[rigid-ion Morse (force field)] Ba4TiSnO8 (space group C2/m): V/N = 15.8 A^3/atom
[PBEsol] rock-salt CdTe (space group #225): V/N = 27.0 A^3/atom; vs experiment: CdTe (F-43m): volume = 34.01 Å³/atom (diffraction)
[PBEsol] ordered Mg0.75Hg0.25Se0.5Te0.5 (space group #47): V/N = 23.9 A^3/atom
[PBE] ordered Sn0.5Ge0.25Si0.25O2 (space group #35), (010) biaxial strain, ε = +3%: V/N = 11.2 A^3/atom
[PBE+U] Ni2Nb2ScO9 (space group #36): V/N = 12.7 A^3/atom
[SevenNet-l3i5 (machine-learned potential)] Co3Zr3Ge2Si (space group #174): V/N = 15.3 A^3/atom
[GFN1-xTB (tight binding)] Al4NAs3 (space group #65): V/N = 15.0 A^3/atom
[PET-OMat-S (machine-learned potential)] ZrHfN (space group #65), under uniaxial strain of +2% in the [010] direction: V/N = 16.0 A^3/atom
[rev-vdW-DF2] PdRb2F6 (space group #225), (001) biaxial strain, ε = -3%: V/N = 17.0 A^3/atom; vs experiment: unstrained PdRb2F6 (Fm-3m): volume = 17.48 Å³/atom (diffraction)
[PBE+D3(BJ)] ordered In0.25Al0.75BN2 (space group #25): V/N = 11.1 A^3/atom
[PET-MAD-S 1.6 (machine-learned potential)] MoHfN2 (space group #187): V/N = 10.6 A^3/atom
[GFN1-xTB (tight binding)] ordered Ge0.75Si0.25 (space group #115): V/N = 23.7 A^3/atom